Computed values

Formula; Space group; Case; Method; Remark; Result; measured
SrGeN2; #122; -; WC; -; "theoretical maximum gap around the Fermi energy 2.656 eV; theoretical energy gap between occupied and unoccupied states 2.656 eV"; -
Pb5Sn2Se2Te5; #8; Bi incorporated on the Pb sublattice (Bi_Pb) (site 2 of 5), 1 in 15; optB88-vdW; -; "theoretical maximum gap around the Fermi energy 0.301 eV; theoretical energy gap between occupied and unoccupied states 0.000 eV"; -
GeSi2; #10; -; HSE; -; "theoretical maximum gap around the Fermi energy 1.097 eV; theoretical energy gap between occupied and unoccupied states 1.097 eV"; -
ilmenite-type magnesium metatitanate; -; Fe incorporated on the Ti sublattice (Fe_Ti), 1 in 8; GGA-PBEsol; -; "theoretical maximum gap around the Fermi energy 1.630 eV; theoretical energy gap between occupied and unoccupied states 0.000 eV"; undoped MgTiO3 (R-3): band gap = 3.7 eV (298 K)
CdSn7O8; #38; neutral Sn vacancy (V_Sn) (site 5 of 5), 32-atom cell; HSE06+D3(BJ); -; "theoretical maximum gap around the Fermi energy 0.372 eV; theoretical energy gap between occupied and unoccupied states 0.000 eV"; -
Hf3S5Te; #157; neutral S vacancy (V_S) (site 1 of 2), 27-atom cell; HSE06+D3(BJ); -; "theoretical maximum gap around the Fermi energy 1.643 eV; theoretical energy gap between occupied and unoccupied states 0.000 eV"; -
β-CuCNS; #186; Re incorporated on the Cu sublattice (Re_Cu), 1 in 8; GGA-PBEsol; doubtful; theoretical maximum gap around the Fermi energy 0.712 eV; undoped CuCNS (P63mc): band gap = 3.6 eV
ZrCl2I2; #13; Se incorporated on the Cl sublattice (Se_Cl), 1 in 12; HSE06+D3(BJ); -; "theoretical maximum gap around the Fermi energy 1.438 eV; theoretical energy gap between occupied and unoccupied states 1.351 eV; net spin magnetization integrated over the cell 1 μ_B; maximum local spin moment 0.392 μ_B"; -